Computed values

We ran DFT (PBE) on In2AlGaS6 (#146) and found that its computed energy band gap is 0.7 eV. When HfTi6N7 (#2) is calculated with DFT (PBE), the electronic density of states near the Fermi level (within about 0.4 eV) is 0.413 states/eV per atom. We ran rVV10 on Al4B24CN27 (#1) and found that its maximum atom-resolved spin moment is 0.243 μ_B. Experiment gives bulk KLaTiO4 (P4/nmm) a band gap of 4.09 eV (powder). We ran hybrid DFT (HSE06) on the Ruddlesden–Popper KLaTiO4 (100) surface (9.5 Å thin film) and found that its computed Eg (direct) is 4.138 eV. We ran DFT (r2SCAN) on a neutral germanium-site vacancy (site 5 of 9) in Ge9Sn (#160) (in the tin-rich limit, using a cell of 30 atoms) (remark: doubtful: it includes the strain energy of another functional's geometry) and found that its energy of formation is 3.0 eV. We ran WC on the (10-10) surface of W2Ta (P-3m1) (7.9 Å film) and found that its electronic density of states near the Fermi level (within about 0.2 eV) is 0.975 states/eV per atom. When a sheet of Bi2Te2S (#160) (1-layer) is calculated with MACE-MPA-0+D3(BJ) (machine-learned potential), the cleavage energy is 0.4 J m⁻². When Si2CGe (#160) (with +0.5% equibiaxial strain parallel to (0001) in the ordered crystal's frame) is calculated with GFN1-xTB (tight binding), the electronic density of states near the Fermi level (within about 0.4 eV) is 0.177 states/eV per atom. When InSc2AlO6 (#146) is calculated with DFT (PBE), the hole effective mass mh* harmonically averaged over directions is 1.740 m_0. When a (110) film of ZnSe (~12 Å thick, outermost Se replaced by S) is calculated with DFT (PBEsol), the valence band maximum below the vacuum level is 5.7 eV. We ran DFT (PBE) on MgZnHf2O6 (#146) and found that its electron effective mass is 0.44 m_0. In the lab, bulk Zr (hexagonal, P63/mmc) shows a band gap of 0 eV (a metal, no gap). We ran PBEsol+SOC on the alpha-Zr (0001) surface (#194) (15.4 Å thin film) and found that its computed energy band gap is 0.0 eV. When LiCoAs (P4/nmm) is calculated with DFT (PBE), the unit-cell edge length a is 3.753 Å, the lattice constant c is 6.135 Å, the crystallographic density Dx is 5.410 g/cm³, the mean nearest-neighbour (NN) spacing is 2.466 Å and the minimum interatomic distance is 2.353 Å. When molybdenum incorporated on the niobium sublattice in TaNb2CN2 (#187) (substituted fraction x = 1/8) is calculated with DFT (PBEsol), the unit-cell edge length a is 2.952 Å, the lattice constant c is 8.555 Å, the average bond length at the dopant site (6 nearest neighbors) is 2.213 Å and the volume change per atom is -0.775 %. In the lab, CrP (Pnma) shows a formation enthalpy of -106.7 kJ/mol (298 K, relative to red phosphorus). We ran DFT (LDA) on MnP-type CrP (Pnma) (remark: doubtful: it includes the strain energy of another functional's geometry) and found that its ΔHf is -0.7 eV per atom. When Cr2MoWN4 (#10) is calculated with DFT (PBE), the volume is 9 Å3/atom. We ran Tersoff (force field) on Si3C (#160) and found that its volume is 14 Å3/atom. We ran DFT (PBEsol) on Mg2AsBr (#187) and found that its volume is 26 Å3/atom. When the (110) facet of diaspore (HAlO2) (#62) (5.5 Å thin film) is calculated with hybrid DFT (HSE06) (remark: doubtful: the cells may differ in a second way, such as a distortion that only some of them made, so their differences needn't come from the stated change), the valence band maximum below the vacuum level is 8.2 eV. We ran DFT (PBEsol) on neutral interstitial lithium in GeSi7 (#12) (in the silicon-rich limit, using a cell of 32 atoms) (remark: doubtful: it includes the strain energy of another functional's geometry) and found that its energy of formation is 0.1 eV. When a neutral nitrogen-site vacancy (site 6 of 6) in GaAlN2 (#156) (pure-element reservoirs, 48-atom supercell) is calculated with DFT (PBEsol), the energy of formation is 5.7 eV. We ran HSE06@PBE on the (11-20) surface of w-BN (P63mc) (7.6 Å film) and found that its valence band maximum below the vacuum level is 7.5 eV. Experiment gives Ge3N4 (phase not stated) a formation enthalpy of -65.27 kJ/mol (298 K). We ran DFT (LDA) on Ge3N4 (P31c) (remark: doubtful) and found that its ΔHf is -0.3 eV per atom. When CoNiSi4 (P4/mmm) is calculated with DFT (PBEsol), the unit-cell edge length a is 3.773 Å, the lattice constant c is 5.323 Å, the crystallographic density Dx is 5.039 g/cm³, the mean nearest-neighbour (NN) spacing is 2.300 Å and the minimum interatomic distance is 2.296 Å. Experiment gives bulk ZnS (2H, P63mc) a band gap of 3.91 eV (2 K, gap at Gamma). We ran DFT (PBEsol) on the wurtzite ZnS (10-10) surface (6.6 Å thin film) and found that its computed Eg (direct) is 2.360 eV. We ran DFT (PBE) on the Heusler FeCo2Ge (110) surface (6.0 Å thin film) and found that its magnetization M is 1.3 μB per atom. We ran DFT (PBEsol) on the Zr2SiGe (100) surface (#31) (7.6 Å thin film) and found that its work function φ is 3.6 eV. We ran DFT (PBE) on neutral antisite phosphorus on the tin sublattice in NaCl-type SnP (32-atom supercell) and found that its electronic density of states near the Fermi level (within about 0.4 eV) is 0.343 states/eV per atom. When the GaAlBAs3 (11-20) surface (#156) (9.6 Å thin film) is calculated with SCAN, the electron affinity (EA) is 4.4 eV. We ran DFT (r2SCAN) on a neutral germanium-site vacancy in Pt2GeSi (#51) (pure-element reservoirs, 32-atom supercell) (remark: doubtful: it includes the strain energy of another functional's geometry) and found that its energy of formation is 0.3 eV. We ran DFT (PBEsol) on Cl substituting for N in Zr3CN2 (I4/mmm) (1 in 10) and found that its electronic density of states near the Fermi level (within about 0.4 eV) is 0.272 states/eV per atom. We ran DFT (LDA) on a sheet of HfNI (#166) (2-layer) and found that its electron affinity (EA) is 4.3 eV.